Simulation summary

Calculations on PdSn$_{4}$ (space group Ccce, orthorhombic) with PET-OMat-S (machine-learned potential) yield a mean atomic volume of 24.9 Å³/atom. As measured, it has a volume of 23.55 Å³/atom (diffraction).

With PET-OMAD-S (machine-learned potential), we obtain for Pb2Sn2SeS3 (space group Cmmm) a mean atomic volume of 25.4 Å³/atom.

Calculations on ZnCd$_{4}$S$_{4}$Se (space group P1, triclinic) with DFT-HSE06 yield a mean atomic volume of 24.9 Å³/atom.

With DFT-PBEsol, we obtain for TiCuGa (space group P-62m, hexagonal) a mean atomic volume of 14.2 Å³/atom.

Calculations on BeZn2Te3 (space group P3m1) with DFT-PBEsol yield a mean atomic volume of 25.9 Å³/atom.

With PET-MAD-S 1.6 (machine-learned potential), we obtain for Ge$_{2}$Si$_{3}$ (space group C2/c, monoclinic) a mean atomic volume of 21.1 Å³/atom.

With DFT-r2SCAN, we obtain for RhNi$_{2}$Te$_{6}$ (space group P-31m, trigonal) a mean atomic volume of 24.2 Å³/atom.

Calculations on In$_{3}$Se$_{2}$S$_{2}$ (space group C2/m, monoclinic) with DFT-PBEsol yield a mean atomic volume of 23.3 Å³/atom.

Calculations on FeCoPt (space group P-6m2, hexagonal) with EAM (force field) yield a mean atomic volume of 11.8 Å³/atom.

With MACE-MPA-0 (machine-learned potential), we obtain for NiAs-type scandium monotelluride a mean atomic volume of 25.6 Å³/atom.

Calculations on Zr4Fe3RuCo16 (space group P-43m) with DFT-PBEsol yield a mean atomic volume of 12.3 Å³/atom.

Calculations on Mg$_{2}$Sc$_{4}$SnSi$_{3}$ (space group Amm2, orthorhombic) with DFT-PBEsol yield a mean atomic volume of 19.2 Å³/atom.